Calculated properties

According to r2SCAN meta-GGA, Cs3IrO5 (space group I4/mcm) has a formation energy of -1.10 eV per atom. At the r2SCAN meta-GGA level, CaCoO(AsO4) (space group P-1) (spin-paired calculation) shows a density of 4.73 g/cm³ and a cohesive energy of 4.84 eV/atom. At the r2SCAN meta-GGA level, Pd2CuSn (space group I4/mmm) shows a density of 10.69 g/cm³, an energy above competing phases of 11 meV/atom, a cohesive energy of 4.22 eV/atom and a states at Fermi level of 0.50 per eV per atom. In the lab, Pd2CuSn (cabriite, Pmmm) shows a density of 11.1 g/cm³. At the r2SCAN+U level, iron(II,III) oxide (Fe3O4) (space group C2/m) shows a density of 5.06 g/cm³ and an energy above competing phases of 66 meV/atom. In the lab, Fe3O4 (magnetite, Fd-3m) shows a density of 5.17 g/cm³. According to GGA-PBE, Dy3Pt5Al (space group P-62m) has a volume of 19.4 Å³ per atom. According to a study of an altermagnet's splitting in HSE06 (with r2SCAN's k-mesh correction), CoMn(CO3)2 (space group P21/c) (remark: from a coarse k-mesh) has a mean altermagnetic splitting in HSE06 of 0.031 eV. According to r2SCAN meta-GGA, Am2Mo3Si4 (space group P21/c) has a largest atomic moment of 6.00 μB, a magnetisation of 0.00 T, a size of the spin polarisation at Fermi level of 0.0 % and a lead of parallel spins over the best other order of -14 meV per magnetic atom. According to GGA-PBE, Li2MnGe (space group P4/nmm) has a net magnetic moment of 0.00 μB per atom. At the r2SCAN meta-GGA level, LaO(OH) (space group P21) shows a volume of 13.3 Å³ per atom. At the r2SCAN meta-GGA level, CaPtSi (space group P213) shows a theoretical band gap of 0.00 eV. At the GGA-PBE level, silver(II,III) oxide (Ag3O4) (space group Fm-3m) shows a volume of 16.9 Å³ per atom. Experiment gives Ag3O4 (P21/c) a volume of 12.84 Å³/atom (diffraction). At the r2SCAN meta-GGA level, Co2FeSe4 (space group C2/m) shows a net magnetic moment of 0.00 μB per atom. At the r2SCAN meta-GGA level, uranium trioxide (UO3) (space group Cmcm) shows a density of 5.92 g/cm³, an energy above competing phases of 35 meV/atom and a cohesive energy of 6.68 eV/atom. In experiments on UO3 (orthorhombic), the density is 7.29 g/cm³. At the r2SCAN meta-GGA level, PdAuSb4 (space group P21/c) shows a density of 9.03 g/cm³, an energy above competing phases of 0 meV/atom, a cohesive energy of 3.16 eV/atom and a states at Fermi level of 0.45 per eV per atom. According to r2SCAN+rVV10 with independent particles and HSE06's gap, Pd5Cl14 (space group C2/m) (gap: HSE06, wavelength: 589, thickness: 500) has an electronic permittivity by independent particles of 11.08. According to GGA-PBE, SnS2O7 (space group Cc) has a volume of 17.9 Å³ per atom. At the HSE06 hybrid DFT level, lanthanum cobaltite (LaCoO3) (space group Pm) shows a largest atomic moment of 2.85 μB and a magnetisation of 0.17 T. Experimentally, LaCoO3 (perovskite, pseudocubic) has a saturation moment per atom of 0.7 μB (10 K, per Co, at 25 kOe in plane; epitaxial film, tensile-strained on SrTiO3/Si(100), SQUID magnetometry). According to r2SCAN meta-GGA, TlScF6 (space group R-3) has a density of 4.93 g/cm³ and a cohesive energy of 4.53 eV/atom. At the r2SCAN meta-GGA level, Ba2SrF6 (space group P-3m1) shows a formation energy of -4.19 eV per atom. At the HSE06 hybrid DFT level, ordered Cs0.5K0.5ClO4 (space group P4) shows a net magnetic moment of 0.00 μB per atom. According to HSE06 hybrid DFT, NaYSe2 (space group P2/m) has a theoretical band gap of 1.79 eV. According to r2SCAN+rVV10, CdPtCl6 (space group R3) has a formation energy of -0.99 eV per atom. According to r2SCAN+rVV10, Rb2TlSb (space group Fm-3m) has a bulk modulus of 18 GPa. According to r2SCAN meta-GGA, LuBiF6 (space group P-6m2) has a theoretical band gap of 6.07 eV.